DFT results

* Cd₂HgZnS₄ (Pm), (001) biaxial strain, ε_∥ = +3%, ε_⊥ = 0: PBEsol mean electron effective mass 0.08 electron masses
* CdGa4Sb4Se (Cm): SevenNet-0 (machine-learned potential) shear modulus (Hill average) 14.82 GPa, Young's modulus (Hill average) 39.59 GPa, Poisson's ratio (Hill average) 0.335, longitudinal speed of sound in a polycrystal 3.362 km/s, transverse speed of sound in a polycrystal 1.674 km/s, elastic Debye temperature 179.9 K
* Mg₂SnGeP₄ (I4̄): HSE06 calculated smallest direct gap 2.285 eV, hole mass (harmonic mean over directions) 0.336 m_e
* KNa₂YCl₆ (R3), (0001) biaxial strain, ε_∥ = +3%, ε_⊥ = 0: PBEsol calculated band gap 5.27 eV
* μ-Nb₇Co₆: BEEF-vdW density of states within about 0.4 eV of the Fermi level 1.101 states/eV per atom
* PdPt₂ (C2/m): SG4 density of states within about 0.2 eV of the Fermi level 1.846 states/eV per atom
* Sn₆H₁₆O₄P₂ (P1̄): HSE06+D3(BJ) calculated smallest direct gap 3.159 eV
* Co₄PtFe₄ (I4/mmm): MACE-MPA-0 (machine-learned potential) volume 12.2 Å³ per atom
* In2AlP2As (Cm): r2SCAN lattice constant a 13.64 Å, lattice constant b 4.105 Å, lattice constant c 5.823 Å, density 4.425 g/cm³, mean distance to the nearest neighbour 2.448 Å, β of the conventional cell 115.1 °
* Ag₂In₄BiSbTe₄ (C222): PBE0 calculated band gap 0.77 eV
* C₉H₆AuClN₃PS₃ (P1̄): HSE06+D3 lattice constant a 8.158 Å, lattice constant b 8.754 Å, lattice constant c 10.76 Å, density 2.458 g/cm³, mean distance to the nearest neighbour 1.342 Å, shortest distance from C to its first shell of neighbours 1.079 Å [measured: a = 8.07, b = 8.608, c = 10.518 Å (single crystal, 100 K, single-crystal X-ray diffraction, on the paper's own axes)]
* AuAg4 (I4/m): r2SCAN volume 17.3 Å³ per atom
* AgCuSnTe₃ (P2₁/m): OFR2 volume 25.6 Å³ per atom
* Hf2ZrTiO8 (Pm): r2SCAN hole mass (harmonic mean over directions) 2.777 m_e
* TaW₃Cu₂ (Cmmm), ε_[010] = +3%, uniaxial: HISS calculated band gap 0.00 eV
* Cu₃PtZn (C2/c): r2SCAN calculated band gap 0.00 eV
* Fe₆PtPdIr₂ (P4mm): LDA (remark: not the ground state) net magnetic moment 1.39 μB per atom
* BaFeSb₂O₆ (R3): PBEsol (remark: doubtful) longitudinal speed of sound in a polycrystal 3.494 km/s, transverse speed of sound in a polycrystal 1.567 km/s, elastic Debye temperature 209.5 K
* Au2Pb5 (R-3m): r2SCAN+SOC density of states within about 0.2 eV of the Fermi level 0.490 states/eV per atom
* CaAuGa (Pnma): MS-PBEl (remark: doubtful: it includes the strain energy of another functional's geometry) formation energy -0.76 eV per atom
* Y3Rh2NiIn3 (P-62m): r2SCAN (remark: doubtful) density of states within about 0.2 eV of the Fermi level 0.541 states/eV per atom
* Sn₇SiC₄ (P3m1): HSE06 (remark: doubtful: it includes the strain energy of another functional's geometry) formation energy 0.74 eV per atom
* TaTi3SiC2 (Cmcm): PBEsol bulk modulus 211 GPa
* K2NaTiOF5 (I4mm): SCAN (remark: doubtful: it includes the strain energy of another functional's geometry) formation energy -3.33 eV per atom